First-principles data

At the SevenNet-0 (machine-learned potential) level, cubic perovskite CaSnO3 (Pm-3m) shows a mean atomic volume of 13 A^3/atom. In the lab, it shows a volume of 12.28 Å³/atom (diffraction).

At the GGA-PBE level, substitutional Sn on the P site (SnP) in Pd₃P₂S₈ (palladium thiophosphate) (P3̄m1) (1 of 4 replaced) (remark: doubtful: the moment doesn't fit the electron count, so bands are partly filled on this k-mesh) shows a total spin magnetic moment of the cell of 0.632 Bohr magnetons and a largest atomic spin magnetic moment of 0.131 Bohr magnetons.

According to GGA-PBE, the (001) surface of Al2Si2O7 (C2/c) (4.4 Å film) has a conduction band minimum below the vacuum level of 2.5 eV.

At the revPBE level, a (001) slab of Au (gold) (Im3̄m) (film 8.3 angstroms in thickness) shows a work function of 4.8 eV. In experiments on Au (fcc, Fm-3m), the work function is 5.47 eV (single crystal, (001) face).

At the r²SCAN level, AlGaI₆O₁₈ (P3) (remark: doubtful) shows a hole conductivity effective mass (directional harmonic mean) of 4.571 m_e.

According to GGA-PBE, P substituting for Sb in AlSb (F-43m) (1 in 16) has an energy of substitution of -0.6 eV.

At the HSE06@PBE level, the (0001) surface of ilmenite-type MgGeO3 (R-3) (4.6 Å film) shows a theoretical band gap of 4.8 eV. When bulk MgGeO3 (Pbca) is measured, the optical gap is 5.68 eV (polycrystal, 295 K, diffuse reflectance).

According to PET-OMat-S (machine-learned potential), Cu₄LaNi (Cmmm) has an E_f of -0.2 eV/atom. In experiments on Cu4LaNi (P6/mmm), the formation enthalpy is -93.3 kJ/mol (298 K).

At the HSE06@PBE level, the neutral Ge self-interstitial (Geᵢ) in GeO₈SiSn₂ (C2) (24-atom supercell) shows a theoretical largest eigenvalue gap in the neighborhood of the Fermi level of 2.610 eV and a theoretical HOMO-LUMO energy gap ΔEHL of 2.610 eV.

At the GGA-PBE level, MoSi₄W (100) (Cmmm) (film 9.1 angstroms in thickness) shows a work function of 4.3 eV.

According to optB86b-vdW, a neutral B vacancy in BNbO4 (I41/amd) (36-atom cell) (remark: doubtful: the moment doesn't fit the electron count, so bands are partly filled on this k-mesh) has a total spin magnetic moment of the cell of 2.852 Bohr magnetons and a largest atomic spin magnetic moment of 0.462 Bohr magnetons.

At the HSE06+D3(BJ) level, the (11-20) surface of In2Ga3PAs4 (R3m) (6.1 Å film) shows a conduction band minimum below the vacuum level of 4.4 eV.

According to rev-vdW-DF2, substitutional As on the Te site (AsTe) in B₂CTe (R3m) (25% As doping) has a lattice constant a of 3.042 Å, an avg. dopant–NN distance (3 neighbors) of 2.030 Å and a change in average atomic volume of -3.158 %.

According to PBE+D3(BJ), BiSb3SeS2Te3 (Cm) has a theoretical band gap of 0.5 eV.

At the LDA level, the (100) surface of Ta5VC6 (C2/m) (13.2 Å film) shows a density of states within about 0.2 eV of the Fermi energy of 0.317 states/eV per atom.

At the LDA level, Br₂Na₄O (001) (I4/mmm) (film 7.3 angstroms in thickness) shows an average distance from each atom to its closest neighbor of 2.459 Å, a z_max − z_min of the slab's atomic positions of 4.466 Å and a shortest nearest-neighbor distance of 2.197 Å.